{"compound": "Ag8O3S", "space_group": "P-42m, No. 111", "method": "MACE-MPA-0 (machine-learned potential)", "remark": "doubtful: it relaxed to a cell whose proportions differ from the given one's by over 8%", "volume [Å³/atom]": 20.6}
{"compound": "ordered GaTe0.5Se0.5", "space_group": "R3m, No. 160", "method": "PBE0@PBE", "remark": "doubtful: the step to a band edge, which was taken from another method's bands, may not hold here", "calculated band gap [eV]": 1.10, "measured": "GaTe0.5Se0.5 (alloy, monoclinic, C2/m): band gap = 1.8 eV (nanostructure, photoluminescence)"}
{"compound": "yttrium iron boride (YFe2B2)", "space_group": "I4/mmm, No. 139", "method": "LDA", "calculated band gap [eV]": 0.00}
{"compound": "zirconium ruthenium platinum silicide (Zr4RuPt3Si4)", "space_group": "Pm, No. 6", "method": "SevenNet-0 (machine-learned potential)", "remark": "without LO-TO splitting", "top optical phonon [cm-1]": 337}